[hybrid DFT (HSE06)] wurtzite-stannite Cu2HgSiS4, Mn_Si defect, substitution level 1/4 (remark: doubtful: the run may have ended in a false, metastable or unconverged electronic or spin state): computed gap between filled and empty levels = 0.000 eV, net spin moment of the cell = 3 μB, largest spin moment on one atom = 4.022 μB
[r2SCAN+rVV10] WMo2S5Te [P3m1], neutral W-on-S antisite (site 1 of 5), 63-atom cell, from the pure elements: defect formation energy = 6.2 eV
[MACE-MPA-0+D3(BJ) (machine-learned potential)] lithium copper titanium sulfide Li2Cu2TiS4 [I-42m], v_S^{×} defect, 36-atom cell, μi = μi(pure element): defect formation energy = 4.2 eV
[SG4] rubidium gold selenide RbAu3Se2 [P-3m1]: volume = 28 Å³ per atom [measured: volume = 28.17 Å³/atom (diffraction)]
[N12] SrPtNiGa2 intermetallic [Cmme], Au_Ni defect, substitution level 1/6: density of states within about 0.4 eV of the Fermi level = 0.517 states/eV per atom
[r2SCAN+SOC] CaAu2AgZn2 intermetallic [P-3m1], (10-10) face, 7.7 Å thick film (remark: doubtful: it includes the strain energy of another functional's geometry): surface energy = 1.2 J/m²
[DFT-PBEsol] ZrTaIr2 intermetallic [P4/mmm], Zr_Ta^{×} defect, supercell of 32 atoms: density of states within about 0.4 eV of the Fermi level = 0.773 states/eV per atom
[DFT (r2SCAN)] PtNi3 [I4/mmm], (100) surface, 3.6 Å film: density of states within about 0.2 eV of the Fermi level = 1.197 states/eV per atom, spin polarisation near the Fermi level = -70.76 %, largest spin moment on one atom = 0.986 μB
[DFT-PBEsol] BaSbGaS4 [P21/m], Se substituting for S (site 1 of 3), 1 in 16: lattice constant a = 6.731 Å, lattice constant b = 6.682 Å, lattice constant c = 8.426 Å, mean distance from the doped site to its nearest neighbour = 2.335 Å, change in volume per atom = 0.357 %
[optB88-vdW] hafnium titanium carbide Hf5Ti2C7 [P-1], Zr_Hf defect (site 3 of 3), substitution level 1/10: density of states within about 0.4 eV of the Fermi level = 0.153 states/eV per atom
[r2SCAN+D3(BJ)] VPd2Zn intermetallic [P4/mmm], (110) face, 3.9 Å thick film: work function = 4.5 eV
[DFT (LDA)] cubic Laves phase YbNi2, v_Yb^{×} defect, supercell of 24 atoms (remark: doubtful): density of states within about 0.4 eV of the Fermi level = 0.724 states/eV per atom
[r2SCAN+D3(BJ)] titanium vanadium carbide TiV2C2 [R-3m], (11-20) face, 7.3 Å thick film: computed band gap = 0.0 eV
[r2SCAN+rVV10] cesium iron molybdenum oxide CsFeMo2O8 [P-3] (remark: not the ground state): largest spin moment on one atom = 4.076 μB
[DFT (LDA)] NbTeI3 [P2/c], two-dimensional crystal, 2 monolayers: computed band gap = 0.4 eV
[PET-OMAD-S (machine-learned potential)] Ti2PdSi2 [P4/mbm]: bulk modulus = 154 GPa